Calculated properties

- niobium cobalt antimonide (Nb4Co5Sb5) (space group I-4, tetragonal), substitutional Ti impurity at the Nb site, 1 of 8 replaced: HSE calculated energy gap between occupied and unoccupied states 0.000 eV
- barium lanthanum ruthenium oxide (Ba2LaRuO6) (space group R-3, rhombohedral): vdW-DF-cx (remark: not the ground state) maximum local spin moment 1.947 Bohr magnetons [experiment: Ba2LaRuO6 (P-1): ordered moment = 1.96 μB (powder, for Ru, neutron diffraction)]